DFT results

perovskite barium zirconium trisulfide was studied in HSEsol, where its lattice constant a equals 7.056 angstrom, its b equals 9.911 angstrom and its cell length c equals 6.944 angstrom. As measured, it has a = 7.076, b = 9.991, c = 7.027 Å (single crystal, 296 K, single-crystal X-ray diffraction, on the paper's own axes).
Within AM05, PbCuAsS3 (space group Pmn21) is found to have a lattice constant a of 7.593 angstrom, a b of 8.035 angstrom and a cell length c of 8.839 angstrom. Experiment gives it a = 7.636, b = 8.081, c = 8.747 Å (diffraction, on the paper's own axes).
Within vdW-DF2, Ba2YInSe5 (space group Cmc21) is found to have a lattice constant a of 4.399 angstrom, a b of 19.563 angstrom and a cell length c of 13.794 angstrom. When it is measured, a = 4.252, b = 18.74, c = 13.271 Å (153 K, diffraction, on the paper's own axes).
Within MS2, wurtzite CdS (space group P63mc) is found to have a lattice constant a of 4.157 angstrom and a cell length c of 6.749 angstrom. In experiments on CdS (P63mc), a = 4.135, c = 6.749 Å (wurtzite, from (10-10) surface unit mesh, LEED intensity analysis).